First-principles data

formula	space group	case	method	remark	calculated band gap E_g [eV]	measured
WO₃	Pm-3m	+1.6% biaxial strain in the (110) plane, other dimensions held	PBE+rVV10L	-	0.5	unstrained WO3 (phase not stated): band gap 2.8 eV (indirect, approximate)
CdSnSi₂O₆	C2/c	+2.4% biaxial strain in the (001) plane	HSE06@PBE	-	3.9	-
LuSi₂NbO₈	I-4m2	+3% biaxial strain in the (001) plane, other dimensions held	LDA	-	2.7	-
NaPbI₃	Pm-3m	-	GGA-PBEsol	-	1.3	-
Cu₂WS₄	-	free-standing 2D crystal, +1% uniaxial strain in its plane, at right angles to a shortest lattice vector	HSE	-	2.6	-
NiCu₂	Fm-3m	-	optB86b-vdW	-	0.0	-
wurtzite AlN	P63mc	+2.4% shear strain between [0001] and [1-100]	GW (G₀W₀@LDA)	-	5.7	unstrained AlN (hexagonal, P63mc): band gap 6.3 eV
SnSiC₂	P3m1	-3% uniaxial strain along [0001]	RPBE	-	0.8	-
Zn2SSe	P-4m2	+1% biaxial strain in the (001) plane	HSE06@PBE	-	2.5	-
InGaB2N4	I-4	at 10 GPa	GLLB-SC	-	4.5	-
SnC	Pmma	-	rev-vdW-DF2	-	0.0	-
Pb₂SnTiO₆	P4/mmm	-	HSE	-	3.0	-
Na₃V₆N₁₁	P4bm	at 5 GPa	HSEsol	-	1.5	-
rock-salt SrSe	Fm-3m	+1.2% uniaxial strain along [001]	GW (G₀W₀@PBE)	-	3.5	unstrained SrSe (NaCl type, Fm-3m): optical gap 3.73 eV (300 K, absorption edge)
RuH₃	R-3c	at 12 GPa	GGA-PBE	-	0.0	-
MgTi₄O₈	R-3m	+1% biaxial strain in the (0001) plane	GGA-PBEsol	-	0.0	-
Ti₂SnMoS₈	C2/m	+5.4% shear strain between [010] and [100]	r²SCAN	-	0.0	-
CsKSn₂Cl₆	P4/mmm	-	HSE06@PBE	-	1.1	-
KLaZr₂O₆	Amm2	-	PBE0	-	5.6	-
WSe₂	Pa-3	-	HSE	-	0.0	WSe2 (layer-type, P63/mmc): band gap 1.2 eV
NbP	I41md	+1.5% uniaxial strain along [001]	LDA	-	0.0	unstrained NbP (non-centrosymmetric tetragonal, I41md): band gap 0 eV (metallic, no gap)
Ti2S3Se	P3m1	at 1 GPa	GGA-PBE	-	0.0	-
Sr₃GaPO₇	P6₃mc	on the lattice of Ba3GaPO7	PBE0@PBE	-	5.2	-
spinel Y₂MgSe₄	-	-	HSE06@PBE	-	2.3	-
NbN	I4₁md	-	HSEsol	-	1.0	NbN (δ, cubic, Fm-3m): band gap 0 eV (a metal, no gap)
zinc-blende GaAs	F-43m	-	HSE	-	0.9	band gap 1.43 eV (sphalerite, at Γ)
Ga₂CuIn	P4/mmm	-	TPSS	-	0.0	-
ilmenite-type MnSnO₃	-	-	GGA-PBE	doubtful: the gap is so narrow that the bands may be crossed or inverted	0.1	-
SiSSe	P3m1	on the lattice of GeSSe	optB88-vdW	-	0.6	-
Mg₃PdAu₈	P-4m2	-	GGA-PBEsol	-	0.0	-
LuAl₃O₆	R3	+0.8% uniaxial strain along [1-100]	HSEsol	-	6.6	-
Y₃Sc₄N₇	R-3m	R-3m order with 43% unlike pairs	r²SCAN	-	0.4	-